AgBiSn2Se4 in Cm by HSEsol → net magnetic moment μ 0.00 μB/atom
osmium(IV) oxide in P2_1 by DFT-PBEsol → density 11.95 g/cm³, electronic density of states at the Fermi level N(E_F) 0.53 per eV per atom [measured: OsO2 (P42/mnm): density 11.37 g/cm³ (single crystal)]
Ca3SeS2 in P-3m1 by DFT (r2SCAN) → density 3.03 g/cm³, E_compound − E_competing phases 6 meV atom⁻¹, E_coh 4.86 eV/atom
Sr3InGeI5 in P3m1 by optB86b-vdW → enthalpy of formation -1.32 eV/atom
SbSI in R-3m by rev-vdW-DF2 → atomic volume 30.9 Å³/atom [measured: SbSI (Pnma): volume 29.49 Å³/atom (diffraction)]
MnCuAs in P4/nmm by DFT (r2SCAN) → largest local moment 3.90 μB, μ_0M_s 0.00 T, energy advantage of parallel spin alignment over the best alternative arrangement -350 meV per magnetic atom [measured: MnCuAs (tetragonal Cu2Sb type, P4/nmm): ordered moment 3.6 μB (film, for Mn, 300 K, neutron diffraction)]
Cu2SiS3 in Imm2 by HSE06 with spin-orbit coupling → ΔE_g (smallest vertical gap minus band gap, HSE06 with SOC) 0.03 eV, spin–orbit lowering of the HSE06 gap E_g 0.00 eV
TaW2Mo3P2 in I222 by DFT (r2SCAN) → atomic volume 14.8 Å³/atom
Ag2AuIn5Bi in I-4m2 by PBEsol, quasi-harmonic to first order → average linear thermal expansion coefficient at 300 K (PBEsol) 18.3 10⁻⁶/K, PBEsol Grüneisen parameter γ at 300 K 2.00, (∂P/∂T)_V at 300 K from PBEsol 3.36 MPa/K
NaNbV2O6 in C2/m by r2SCAN+U → density 4.35 g/cm³, E_compound − E_competing phases 44 meV atom⁻¹
LiLuGe2O6 in P-31c, compare: mixture by DFT-PBE → DFT-PBE atomic volume 10.48 Å³/atom, formation energy ΔE_f at the Perdew–Burke–Ernzerhof level -2.182 eV/atom
silver indium ditelluride in P-4m2 by r2SCAN+rVV10 → density 5.94 g/cm³, E_compound − E_competing phases 10 meV atom⁻¹, E_coh 3.02 eV/atom [measured: AgInTe2 (I-42d): cohesive energy 2.68 eV per atom (mass spectrometry); AgInTe2 (chalcopyrite, I-42d): density 6.12 g/cm³ (X-ray)]